Simulation summary

| Formula | Space group | Case | Functional | Remark | Result | measured |
|---|---|---|---|---|---|---|
| AlGa2InP4 | P-4m2 | - | GW (G0W0 from PBE) | - | calculated band gap E_g 2.02 eV | - |
| rock-salt BaSe | Fm-3m | -2% biaxial strain in the (001) plane | PBE | - | total energy per atom referenced to zero strain 8.979 meV/atom; mean biaxial stress (tension positive) -2.010 GPa | - |
| zinc-blende beryllium monosulfide | - | - | HSE06 | - | calculated band gap E_g 4.05 eV | band gap = 5.5 eV |
| perovskite AlTi3C | - | - | LDA | - | calculated band gap E_g 0.00 eV | - |
| c-boron monoarsenide | - | +3% biaxial strain in the (001) plane, other dimensions held | HSE06 | - | calculated minimum vertical band gap 3.778 eV | unstrained BAs (F-43m): smallest direct gap = 4.12 eV (298 K, ellipsometry) |
| columbium (Nb) | - | at 8 GPa | LDA (VWN) | - | density of states within about 0.2 eV of the Fermi energy 1.473 states/eV per atom; Fermi-surface average of v_F 5.804 10⁵ m/s | - |
| AlB2-type yttrium diboride | - | - | PBEsol | - | ab-plane ρ × λ 10.07 10⁻¹⁶ Ω m²; product of resistivity and electron mean free path along the c direction 14.27 10⁻¹⁶ Ω m² | - |
| ordered Mg0.5Hg0.5S | P-4m2 | -3% uniaxial strain along [001] | PET-MAD-S 1.6+D3(BJ) (machine-learned potential) | - | total energy per atom referenced to zero strain 1.322 meV/atom; uniaxial stress σ (positive in tension) -0.566 GPa | - |
| rutile SnO2 | P42/mnm | -1.5% biaxial strain in the (001) plane | PBEsol | - | average volume per atom 12.0 Å^3/atom | unstrained SnO2 (P42/mnm): volume = 11.91 Å³/atom (diffraction) |
| caesium auride (CsAu) | Pm-3m | at 4.5 GPa | CHGNet 0.3.0 (machine-learned potential) | - | average volume per atom 32.8 Å^3/atom | CsAu (Pm-3m) at ambient pressure: volume = 38.60 Å³/atom (293 K, diffraction) |
| AgCuIrRu | P4mm | - | PET-OMat-S (machine-learned potential) | - | average volume per atom 14.6 Å^3/atom | - |
| CsCl-type YMg | - | - | CHGNet 0.3.0 (machine-learned potential) | - | average volume per atom 27.5 Å^3/atom | volume = 27.65 Å³/atom (diffraction) |
| rock-salt lanthanum monoselenide | - | - | PBEsol | - | unit-cell edge length a 6.020 angstrom; mass density 6.634 g cm⁻³; ⟨d_NN⟩ 3.010 angstrom | a = 6.066 Å (NaCl type) |
| K2S | Fm-3m | - | LDA | - | isotropic shear modulus μ (Hill approximation) 10.69 GPa; Hill Young's modulus E_H 27.88 GPa; c11 39.81 GPa; c12 15.63 GPa; c44 9.85 GPa; Poisson's ratio ν_H in the Hill approximation 0.304 | - |
| AlIr2Nb | P4/mmm | - | PET-OMAD-S (machine-learned potential) | - | isotropic shear modulus μ (Hill approximation) 116.6 GPa; Hill Young's modulus E_H 301.1 GPa; c11 405.6 GPa; c12 121.9 GPa; c13 190.0 GPa; c33 346.9 GPa | - |
| Mg3La | Fm-3m | - | r2SCAN | - | density of states within about 0.2 eV of the Fermi energy 0.461 states/eV per atom | - |
| zinc-blende AlP | F-43m | at 4.5 GPa | PBEsol | - | unit-cell edge length a 5.384 angstrom; mass density 2.467 g cm⁻³; ⟨d_NN⟩ 2.331 angstrom; shortest P–neighbor distance in the first coordination shell 2.331 angstrom; longest center-to-vertex distance in the P coordination polyhedron 2.331 angstrom; volume strain ε_V -4.604 % | AlP (cubic, F-43m) at ambient pressure: a = 5.451 Å, density = 2.4 g/cm³ (300 K) |
| B1 calcium monotelluride | - | -2% biaxial strain in the (111) plane | vdW-DF | - | average volume per atom 33.3 Å^3/atom | unstrained CaTe (Fm-3m): volume = 31.93 Å³/atom (diffraction) |
| zinc aluminate spinel | - | at 3 GPa | PBEsol | - | average volume per atom 9.3 Å^3/atom | ZnAl2O4 (Fd-3m) at ambient pressure: volume = 9.44 Å³/atom (diffraction) |
| tungsten monophosphide (WP) | P63/mmc | - | r2SCAN | - | ab-plane ρ × λ 13.48 10⁻¹⁶ Ω m²; product of resistivity and electron mean free path along the c direction 7.141 10⁻¹⁶ Ω m² | - |
| löllingite-type ruthenium diarsenide | - | - | PET-OMAD-S (machine-learned potential) | - | average volume per atom 16.6 Å^3/atom | volume = 16.61 Å³/atom (diffraction) |
| body-centered cubic vanadium metal | - | - | MEAM (force field) | - | average volume per atom 13.9 Å^3/atom | volume = 13.94 Å³/atom (diffraction) |
| Ba3MgS4 | Pm-3m | - | r2SCAN | doubtful: it includes the strain energy of another functional's geometry | enthalpy of mixing ΔH_mix from the Fm-3m end members MgS and BaS 241.5 meV/atom | - |
| TiSiC2 | R3m | +1% biaxial strain in the (0001) plane | PET-MAD-S 1.6+D3(BJ) (machine-learned potential) | - | lowest optical phonon frequency at Γ (imaginary shown as negative) 202.3 1/cm; mean phonon thermal conductivity κ_ph at a temperature of 300 K 142.1 W/(m K); in-plane (⊥ c) lattice thermal conductivity at 300 K 158.2 W/(m K); c-axis lattice thermal conductivity at 300 K 110.1 W/(m K); orientation-averaged phonon thermal conductivity at 300 K for isotopically pure material 161.2 W/(m K) | - |
| carborundum (SiC) | P-6m2 | - | rev-vdW-DF2 | - | unit-cell edge length a 3.102 angstrom; c 6.617 angstrom; mass density 2.415 g cm⁻³; ⟨d_NN⟩ 1.791 angstrom; shortest Si–neighbor distance in the first coordination shell 1.791 angstrom; longest center-to-vertex distance in the Si coordination polyhedron 1.791 angstrom | SiC (phase not stated): density = 3200 kg/m³ (filament) |
| ordered Al0.25In0.75Sb | P-43m | - | LDA | - | average volume per atom 31.8 Å^3/atom | - |
| ZnHg2Te3 | P3m1 | - | r²SCAN+D3(BJ) | doubtful: it includes the strain energy of another functional's geometry | heat of formation -0.29 eV atom⁻¹ | - |
| half-Heusler PtScSb | F-43m | - | r2SCAN | - | calculated band gap E_g 0.75 eV | - |
| Sr3BaN2Br2 | Pm | - | LDA (VWN) | doubtful: it includes the strain energy of another functional's geometry | enthalpy of mixing ΔH_mix from the R-3m end members Sr2NBr and Ba2NBr 11.25 meV/atom | - |
| LuPO3 | R-3c | - | PBEsol | - | lowest optical phonon frequency at Γ (imaginary shown as negative) -568.5 1/cm | - |
| PbSc3Se4 | Pm-3m | - | vdW-DF-cx | - | calculated band gap E_g 0.00 eV | - |
| HfSiC2 | P3m1 | - | WC | - | electron band mass 0.34 mₑ | - |